Task: estimate the r2SCAN+U result for NiV2Te2O10 (space group P-1, triclinic).
Answer: ΔEf -1.74 eV per atom

Task: estimate the PBE result for cubic Laves phase LaPt2.
Answer: total magnetic moment per atom 0.00 μB/atom

Q: What does PBE give for scandium arsenate (space group I41/a, tetragonal)?
A: The ΔEf is -2.20 eV per atom.

Q: What does RPBE against the same mixture give for YPd2Bi (space group Fm-3m, cubic) (compare: mixture)?
A: The RPBE energy relative to the mixture of competing phases is 69 meV per atom.

Task: estimate the r2SCAN+rVV10 result for tellurium dibromide (space group P21/c, monoclinic).
Answer: ΔEf -0.25 eV per atom

Q: What does HSE06 give for Cs2Be2O3 (space group P21/c)?
A: The theoretical energy band gap is 4.76 eV.

Q: What does r2SCAN+D3 give for SbF3 (space group P63)?
A: The total magnetic moment per atom is 0.00 μB/atom.

Task: estimate the r²SCAN result for LuCu2RhS4 (space group Pmc21).
Answer: ΔEf -0.94 eV per atom

Task: estimate the HSE06 result for sodium thioarsenate (space group P-421c, tetragonal).
Answer: theoretical lowest direct bandgap 2.70 eV

Q: What does r2SCAN+rVV10 give for Ce(HPO3)2 (space group P-3m1, trigonal)?
A: The volume is 13.5 Å^3/atom.
In experiments on it, the volume is 14.28 Å³/atom (293 K, diffraction).

Task: estimate the r²SCAN result for La8Ni8I3 (space group P-6m2, hexagonal).
Answer: theoretical density 6.30 g cm⁻³, E_hull (compound itself excluded from the hull) 36 meV per atom, atomisation energy per atom 4.45 eV per atom and total DOS at the Fermi energy 0.95 per eV per atom

Q: What does r2SCAN+D3 give for Mg2O(OH)2 (space group P-3m1, trigonal)?
A: The total magnetic moment per atom is 0.00 μB/atom.

Q: What does r²SCAN give for tantalum phosphide (space group P-6m2, hexagonal)?
A: The total magnetic moment per atom is 0.00 μB/atom.

Q: What does r²SCAN give for Ag7Hg2Cl11 (space group C2/m)?
A: The volume is 23.5 Å^3/atom.

Task: estimate the PBE result for lithium perchlorate (space group P-43m, cubic).
Answer: theoretical density 2.45 g cm⁻³, E_hull (compound itself excluded from the hull) 174 meV per atom and atomisation energy per atom 3.04 eV per atom
Experimentally, LiClO4 (Pnma) has a density of 2.43 g/cm³ (given as specific gravity).

Q: What does r2SCAN+rVV10 give for CsZnAs (space group P4/nmm, tetragonal)?
A: The theoretical density is 5.50 g cm⁻³, the atomisation energy per atom is 2.39 eV per atom and the total DOS at the Fermi energy is 0.02 per eV per atom.